Computed values

PBEsol, Reuss's bound at 300 K predicts that Nd2NiMnO6 in P21/c has a Reuss lower bound on the bulk modulus at T = 300 K from GGA-PBEsol of 170.6 GPa.
PBEsol, Reuss's bound at 300 K predicts that B20 iron monosilicide has a Reuss lower bound on the bulk modulus at T = 300 K from GGA-PBEsol of 230.2 GPa. In experiments on it, the bulk modulus is 168.9 GPa (ultrasonic interferometry with synchrotron X-rays).
PBEsol, Reuss's bound at 300 K gives Ni2Mn3O8 in C2/m a Reuss lower bound on the bulk modulus at T = 300 K from GGA-PBEsol of 142.3 GPa.
PBEsol, Reuss's bound at 300 K gives CrMnSi2 in P21 a Reuss lower bound on the bulk modulus at T = 300 K from GGA-PBEsol of 195.7 GPa.
PBEsol, Reuss's bound at 300 K gives beta-magnesium silicide a Reuss lower bound on the bulk modulus at T = 300 K from GGA-PBEsol of 52.9 GPa. In experiments on it, the bulk modulus is 55 GPa.
PBEsol, Reuss's bound at 300 K gives CaTaN2 in R-3m a Reuss lower bound on the bulk modulus at T = 300 K from GGA-PBEsol of 204.3 GPa.
PBEsol, Reuss's bound at 300 K gives Y2Al2Sn3 in C2/m a Reuss lower bound on the bulk modulus at T = 300 K from GGA-PBEsol of 60.3 GPa.
PBEsol, Reuss's bound at 300 K predicts that chalcopyrite CuAlS2 in I-42d has a Reuss lower bound on the bulk modulus at T = 300 K from GGA-PBEsol of 87.9 GPa. As measured, it has a bulk modulus of 99 GPa (300 K, X-ray diffraction under pressure).
PBEsol, Reuss's bound at 300 K predicts that anti-Th3P4-type La4Bi3 has a Reuss lower bound on the bulk modulus at T = 300 K from GGA-PBEsol of 52.7 GPa.
PBEsol, Reuss's bound at 300 K predicts that BaZnSbF in P4/nmm has a Reuss lower bound on the bulk modulus at T = 300 K from GGA-PBEsol of 42.3 GPa.
PBEsol, Reuss's bound at 300 K gives A15 Mo3Ir a Reuss lower bound on the bulk modulus at T = 300 K from GGA-PBEsol of 294.5 GPa.
PBEsol, Reuss's bound at 300 K predicts that U2RhC2 in I4/mmm has a Reuss lower bound on the bulk modulus at T = 300 K from GGA-PBEsol of 180.1 GPa.
PBEsol, Reuss's bound at 300 K gives Mn5O8 in C2/m a Reuss lower bound on the bulk modulus at T = 300 K from GGA-PBEsol of 138.1 GPa.